Computed values

Cl2 Cs4 F8 Mg3 in Cmce
functional: r2SCAN meta-GGA
calculated energy band gap: 6.25 eV

ordered Na<sub>0.5</sub>Li<sub>1.5</sub>CuSn in I-42d
functional: r2SCAN meta-GGA
calculated energy band gap: 0.00 eV

defect chalcopyrite CdAl<sub>2</sub>S<sub>4</sub> in I-4
functional: DD-r2SCANH with spin-orbit coupling
calculated energy band gap: 4.80 eV
measured: band gap = 4.2 eV (tetragonal, approximate)

F12 Li3 O1 S1 Se1 Ta3 in P4/n
functional: r2SCANh
calculated energy band gap: 4.08 eV

Ge1 S4 Zn2 in I-42m
functional: G0W0 with spin-orbit coupling
calculated energy band gap: 4.01 eV

ordered K<sub>1.5</sub>Na<sub>0.5</sub>TeO<sub>3</sub> in P-3
functional: HSE06 hybrid DFT
calculated energy band gap: 4.56 eV

Au1 Cs2 H2 I1 in P4/mmm
functional: HSE06 hybrid DFT
calculated energy band gap: 3.13 eV

Al5 Cu1 W8 in P4/mmm
functional: r2SCAN meta-GGA
calculated energy band gap: 0.00 eV

ordered Mg<sub>0.2</sub>Zn<sub>0.8</sub>O in P3m1
functional: HSE06 hybrid DFT
calculated energy band gap: 2.73 eV
measured: Mg0.2Zn0.8O (wurtzite, P63mc): band gap = 3.58 eV (film, 300 K, UV-Vis transmittance and reflectance)

In1 S6 Sc3 in R3
functional: r2SCAN meta-GGA
calculated energy band gap: 1.79 eV

Mg2TiO3 in P31m
functional: HSE06 hybrid DFT
calculated energy band gap: 0.56 eV

Pb4 Se5 Sr1 in R-3m
functional: HSE06 hybrid DFT
calculated energy band gap: 1.12 eV

B2 Cu2 Na1 S6 Sc1 in P-3
functional: HSEsol
calculated energy band gap: 2.72 eV

ordered Sr<sub>2</sub>MgW<sub>0.6</sub>Mo<sub>0.4</sub>O<sub>6</sub> in I4/m
functional: DD-r2SCANH with spin-orbit coupling
calculated energy band gap: 4.55 eV

Ge1 O8 Ti3 in P-4m2
functional: G0W0 with spin-orbit coupling
calculated energy band gap: 4.06 eV

ordered Mg<sub>0.75</sub>Hg<sub>0.25</sub>Po in P-43m
functional: HSE06 hybrid DFT
calculated energy band gap: 0.89 eV

Ba1 O8 Re2 in P31m
functional: G0W0 with spin-orbit coupling
calculated energy band gap: 7.01 eV

Sb2 Te3 Zn4 in P222<sub>1</sub>
functional: evGW0
calculated energy band gap: 1.88 eV

WMn2P12 in C2/c
functional: HSE06 hybrid DFT
calculated energy band gap: 0.54 eV

K2WO3(TeO3) in P213
functional: HSE06 hybrid DFT
calculated energy band gap: 4.74 eV

Ga3 Mo4 S1 Se10 in P3
functional: DD-r2SCANH with spin-orbit coupling
calculated energy band gap: 1.61 eV

GeSe2 in I41/a
functional: HSE06+D3
calculated energy band gap: 2.06 eV
measured: GeSe2 (P21/c): band gap = 2.74 eV (at an unstated temperature)

CsZn2AlTe4 in P2/c
functional: DD-r2SCANH with spin-orbit coupling
calculated energy band gap: 3.42 eV

MgO in Fm-3m
functional: an optimally tuned hybrid
calculated energy band gap: 8.27 eV
measured: band gap = 7.8 eV (direct)

Nowotny–Juza LiMgAs
functional: HSE06 hybrid DFT
calculated energy band gap: 1.94 eV

B1 O1 in I-42d
functional: r2SCAN meta-GGA
calculated energy band gap: 3.51 eV

Al1 F4 Li1 in P2<sub>1</sub>/c
functional: HSE06 hybrid DFT
calculated energy band gap: 10.28 eV

Co3PtBe4 in P4/mmm
functional: r2SCAN meta-GGA
calculated energy band gap: 0.00 eV

Bi1 Na1 Se1 Te1 in R-3m
functional: HSE06 hybrid DFT
calculated energy band gap: 1.74 eV

In16O17 in Cm
functional: r2SCANh
calculated energy band gap: 1.91 eV

C3 In1 Te1 in P-6
functional: HSE06 hybrid DFT
calculated energy band gap: 0.00 eV

Mo2 O8 Zr1 in P-3m1
functional: DD-r2SCANH with spin-orbit coupling
calculated energy band gap: 5.88 eV